Simulation summary

Calculations on In7AlAs8 in F-43m with hybrid DFT (HSE06) yield a formation energy per atom of -0.40 eV atom⁻¹.
Calculations on Rb4AuI2Cl in P2/m with WC (remark: doubtful: it includes the strain energy of another functional's geometry) yield a formation energy per atom of -1.31 eV atom⁻¹.
With rSCAN, we obtain for NbCoSi in F-43m (+4.5% uniaxial strain along [111]) a calculated energy gap of 1.02 eV.
With LAK, we obtain for NaAu3TiS4 in P-43m an effective mass of electrons of 0.24 m_e.
With DFT (r2SCAN), we obtain for TiAu5 in Cmmm (at 20 GPa) a calculated energy gap of 0.00 eV.
Calculations on ZrSe2Br2 in C2/m (-3.6% (001) biaxial strain) with r2SCAN+D3(BJ) (remark: without LO-TO splitting) yield an ω_max(Γ) of 328 1/cm.
Calculations on HfNi2Si2 in I4/mmm (+2% [001] uniaxial strain) with MS-B86bl yield a V/N of 13.4 Å^3/atom.
With MVS, we obtain for Ni2MnCu in C2/c (remark: not the ground state) a DOS within ~0.4 eV of E_F of 0.741 states/eV per atom, a spin polarization around the Fermi energy of -59.02 % and a maximum site-projected spin moment of 3.660 Bohr magnetons.
With PET-OMat-S (machine-learned potential), we obtain for Fe6Co3Ni in Amm2 a formation energy per atom of 0.00 eV atom⁻¹.
With SevenNet-l3i5+D3(BJ) (machine-learned potential), we obtain for InGaAl4P6 in P3m1 ((0001) biaxial strain, ε_∥ = -3%, ε_⊥ = 0) a total energy per atom referenced to zero strain of 25.26 meV/atom and an average in-plane stress (tensile positive) of -6.871 GPa.
Calculations on B19 WIr with SCAN+rVV10 (remark: doubtful: it includes the strain energy of another functional's geometry) yield a formation energy per atom of -0.35 eV atom⁻¹.
Calculations on Ga2Al2As3Sb in Fmm2 with MACE-MPA-0 (machine-learned potential) yield a V/N of 24.9 Å^3/atom.
With HSE12, we obtain for Cs3Rb3Cl2Br4 in C2 (remark: doubtful) a harmonic mean of the directional hole effective masses of 1.969 m_e.
Calculations on BaFeSeO6 in P312 with PBEsol+SOC yield a magnetic moment of 0.22 μ_B/atom.
With DFT (PBEsol), we obtain for Fe2In3 in P-3m1 a v_t (polycrystal) of 1.973 km s⁻¹ and a Debye characteristic temperature from elastic data of 250.7 K.
Calculations on Ga4N3Sb in P3m1 (at the lattice parameters of Ga4N3As) with PET-MAD-S 1.6 (machine-learned potential) (remark: without LO-TO splitting) yield an ω_max(Γ) of 691 1/cm.
Calculations on Rb2SiSe3 in P-1 with MACE-MPA-0 (machine-learned potential) (remark: doubtful) yield a formation energy per atom of -0.99 eV atom⁻¹.
Calculations on BeZnSnPbP4 in I-4 with hybrid DFT (HSE06) yield a formation energy per atom of -0.17 eV atom⁻¹.
Calculations on MgZn3Se3Te in P3m1 (-1% biaxial strain in the (11-20) plane) with DD-r2SCANH yield a calculated energy gap of 1.95 eV.
Calculations on NbWRhCu in Pmm2 with DFT (r2SCAN) yield a ρ_calc of 12.55 g/cm³, an average nearest-neighbour interatomic distance of 2.714 angstrom, a length of lattice vector a of 2.733 angstrom, a lattice constant b of 4.448 angstrom, a length of lattice vector c of 4.825 angstrom and a Rh-site bond length averaged over the 12 nearest neighbours of 2.744 angstrom.
With DFT (PBEsol), we obtain for LaScGa2 in P4/mmm a frequency of the lowest Γ-point optical mode (negative values denote imaginary frequencies) of 88.92 1/cm.
Calculations on CaAuAg in Imma (on the lattice of CaRhAg) with DFT (PBEsol) yield an electron-phonon coupling constant λ of 0.312 and a 300 K electron mean free path of 9.449 nm.
With PET-OMAD-S (machine-learned potential), we obtain for SrCaMgAsP in Cmc21 (remark: without LO-TO splitting) an ω_max(Γ) of 308 1/cm.
Calculations on antiperovskite Sc3InN with WC yield a DOS within ~0.2 eV of E_F of 0.464 states/eV per atom.
Calculations on Mg2SnTe3 in P-3m1 with PET-OMat-S (machine-learned potential) yield an elastic constant C44 of 28.81 GPa, a Poisson's ratio (Hill) of 0.259, a v_L (polycrystal) of 3.788 km s⁻¹, a v_t (polycrystal) of 2.159 km s⁻¹ and a Debye characteristic temperature from elastic data of 233.0 K.
Calculations on InGa2B2As5 in Imm2 with DFT (LDA) yield an effective mass of electrons of 0.22 m_e.
With DFT (PBEsol), we obtain for LiBa2CuBi2 in P-6m2 a formation energy per atom of -0.70 eV atom⁻¹.
With EAM (force field), we obtain for TaWMo4 in Cmmm (-3% biaxial strain in the (010) plane, other dimensions held) a frequency of the lowest Γ-point optical mode (negative values denote imaginary frequencies) of 130.9 1/cm.
Calculations on Li2CdSiTe4 in I-42m with DFT (LDA) yield a V/N of 28.5 Å^3/atom.
Calculations on Y6WO12 in R-3 (+1.5% biaxial strain in the (11-20) plane) with DFT (r2SCAN) yield a V/N of 13.7 Å^3/atom. Measurements on unstrained Y6WO12 (R-3) find a volume of 13.48 Å³/atom (diffraction).
Calculations on Mg3RhGa2 in Immm with MACE-MPA-0 (machine-learned potential) (remark: doubtful: it relaxed to a cell whose proportions differ from the given one's by over 8%) yield a G_Hill of 29.25 GPa, a polycrystalline Young's modulus (Hill) of 76.60 GPa, a Poisson's ratio (Hill) of 0.309, a v_L (polycrystal) of 4.713 km s⁻¹, a v_t (polycrystal) of 2.477 km s⁻¹ and a Debye characteristic temperature from elastic data of 312.9 K.
Calculations on Hf3TaSe6Te2 in P2/m with HSE06+D3(BJ) yield a V/N of 23.8 Å^3/atom.